Calculated properties

| formula | space group | system | functional | remark | result | expt. |
|---|---|---|---|---|---|---|
| silicon monophosphide | I4mm | - | DFT-LDA | - | volume 15.5 Å³/atom | SiP (Cmc21): volume 20.64 Å³/atom (293 K, diffraction) |
| CaMg2S3 | Immm | - | DFT (PBEsol) | - | lowest optical phonon at the zone centre (negative if imaginary) 139.5 cm⁻¹; mean electronic relative permittivity 5.473; mean lattice thermal conductivity at 300 K 6.188 W/(m K); mean lattice thermal conductivity at 300 K with a single isotope of each element 6.297 W/(m K); long-wavelength refractive index (mean over directions) 2.340 | - |
| NbNi2 intermetallic | Immm | +2.4% biaxial strain in the (001) plane | hybrid DFT (HSE06) | - | calculated band gap 0.00 eV | - |
| V4Ge3Sn | R3m | - | DFT (r2SCAN) | - | density 6.192 g/cm³; mean distance to the nearest neighbour 2.498 Å; lattice constant a 4.281 Å; lattice constant c 27.39 Å; mean distance from the V site to its 4 nearest neighbours 2.511 Å | - |
| SrAgIBr5 | P1 | - | rev-vdW-DF2 | doubtful: it includes the strain energy of another functional's geometry | energy of formation -1.06 eV/atom | - |
| TiNi4Al5 | P4/mmm | - | PET-OMat-S (machine-learned potential) | - | energy of formation -0.61 eV/atom | - |
| RbKAu2SeS | Amm2 | +0.5% biaxial strain in the (001) plane | DFT (r2SCAN) | - | longest distance from S to its first shell of neighbours 2.319 Å; strain normal to the (001) plane -0.346 % | - |
| HfZrGa intermetallic | P4/nmm | - | BEEF-vdW | - | calculated band gap 0.00 eV | - |
| CoPt4Ni | P4/mmm | +1.5% uniaxial strain along [100] | HISS | - | calculated band gap 0.00 eV | - |
| Ga6NP4As | P3m1 | - | PET-OMAD-S (machine-learned potential) | - | bulk modulus 83 GPa | - |
| Sr2ZrTiO6 (strontium zirconium titanium oxide) | C2/m | - | MACE-MPA-0+D3(BJ) (machine-learned potential) | - | shear modulus (Hill average) 73.53 GPa; Young's modulus (Hill average) 192.1 GPa; Poisson's ratio (Hill average) 0.306; longitudinal speed of sound in a polycrystal 7.107 km/s; transverse speed of sound in a polycrystal 3.755 km/s; elastic Debye temperature 530.6 K | - |
| V4InSiC2 | P-6m2 | on the lattice of V4InGaC2 | DFT (r2SCAN) | - | calculated band gap 0.00 eV | - |